DFT results

## ordered Ge0.75Si0.25C (space group P-6m2, no. 187), under uniaxial strain of +2% in the [11-20] direction
r²SCAN+rVV10 results
calculated smallest direct gap: 1.655 eV

## Au2ZnSiS4 (space group I-4)
PBEsol results
density: 6.418 g/cm³
mean distance to the nearest neighbour: 2.254 Å
lattice constant a: 5.522 Å
lattice constant c: 10.45 Å
mean distance from the Au site to its 4 nearest neighbours: 2.472 Å

## Cu2In (space group C2/m, no. 12)
AM05 results
volume: 14.7 Å³/atom

## C6H2F4O2 (space group P21/c, no. 14)
HSE06+D3 results
calculated smallest direct gap: 4.329 eV

## RhTi2 (space group I4/mmm, no. 139), under uniaxial strain of -1.5% in the [001] direction
BLYP results
calculated band gap: 0.00 eV
expt.: unstrained RhTi2 (phase not stated): band gap 0 eV (a metal, no gap)

## AlC2GeMo4 (space group P-6m2, no. 187), keeping the Nb4AlGeC2 lattice
r²SCAN results
mean distance to the nearest neighbour: 2.326 Å
mean distance from the Mo site to its 3 nearest neighbours: 2.156 Å

## ZrPt6Ag (space group P4/mmm), +2.4% biaxial strain in the (001) plane, other dimensions held
vdW-DF results
density of states within about 0.2 eV of the Fermi level: 0.944 states/eV per atom

## Co5Ni7 (space group Cmmm, no. 65)
r²SCAN results
density of states within about 0.4 eV of the Fermi level: 0.937 states/eV per atom
spin polarisation near the Fermi level: -70.82 %
shear modulus (Hill average): 105.2 GPa
Young's modulus (Hill average): 272.8 GPa
largest spin moment on one atom: 2.001 μB
Poisson's ratio (Hill average): 0.296

## OZn (space group P3m1, no. 156), under uniaxial strain of -1.2% in the [11-20] direction
PET-MAD-S 1.6 (machine-learned potential) results
energy relative to the unstrained cell: 0.533 meV/atom
uniaxial stress, positive in tension: -1.290 GPa

## IrPdSi (space group P4/nmm, no. 129)
SevenNet-l3i5 (machine-learned potential) results
elastic constant C11: 249.2 GPa
elastic constant C12: 249.4 GPa
elastic constant C13: 163.9 GPa
elastic constant C33: 414.6 GPa
elastic constant C44: 19.02 GPa

## CaCoIrSi2 (space group F222, no. 22), I-4m2-ordered
r²SCAN results
density of states within about 0.4 eV of the Fermi level: 0.349 states/eV per atom

## In8Pt6Si (space group R-3, no. 148)
r²SCAN results
volume: 19.5 Å³/atom

## O6SnTa2 (space group C2/c, no. 15), -1.5% (010) biaxial strain
PET-OMAD-S (machine-learned potential) results
volume: 12.7 Å³/atom
expt.: unstrained O6SnTa2 (Cc): volume 12.85 Å³/atom (diffraction)

## C4H6O2 (space group Fdd2, no. 43), at p = 2 GPa
HSE06+D3 results
lattice constant a: 7.156 Å
lattice constant b: 27.24 Å
lattice constant c: 4.043 Å
density: 1.451 g/cm³
mean distance to the nearest neighbour: 1.078 Å
shortest distance from H to its first shell of neighbours: 0.999 Å

## O4PtSr2 (space group Cmmm, no. 65)
MACE-MPA-0 (machine-learned potential) results
formation energy: -2.04 eV/atom

## SeTeW (space group C2/m, no. 12), ordered, space group C2/m, 55% unlike pairs
PET-OMAD-S+D3(BJ) (machine-learned potential) results
volume: 21.1 Å³/atom

## wurtzite SeZn (space group P63mc, no. 186), under uniaxial strain of -0.75% in the [1-100] direction
HSE06 results
electron effective mass: 0.13 m_e
expt.: unstrained SeZn (cubic, F-43m): electron mass 0.17 m_e

## WZn6 (space group Fm-3m, no. 225)
LDA results
density of states within about 0.2 eV of the Fermi level: 0.562 states/eV per atom

## Re3Si (space group Fm-3m, no. 225)
SevenNet-l3i5 (machine-learned potential) results
formation energy: 0.15 eV/atom
expt.: Re3Si (phase not stated): formation enthalpy -51.7 kJ/mol (298 K)

## CoMnV6 (space group Amm2, no. 38)
r²SCAN results
density of states within about 0.4 eV of the Fermi level: 0.865 states/eV per atom
energy relative to the P4/mmm order: 4.065 meV/atom

## Nb4Pt3Rh (space group Pmmm, no. 47)
PET-OMat-S (machine-learned potential) results
remark: without LO-TO splitting
highest zone-center phonon: 237 cm-1

## C8H6N2O2Se4 (space group P-1), -0.8% biaxial strain in the (100) plane
r²SCAN+D3(BJ) results
calculated smallest direct gap: 0.888 eV

## Co4IrZr (space group F-43m, no. 216), under uniaxial strain of +1.5% in the [001] direction
LDA results
volume: 12.2 Å³/atom

## AuF4Rb (space group P4/mmm, no. 123), at p = 5 GPa
r²SCAN results
volume: 17.7 Å³/atom
expt.: AuF4Rb (I4/mcm) at ambient pressure: volume 18.86 Å³/atom (diffraction)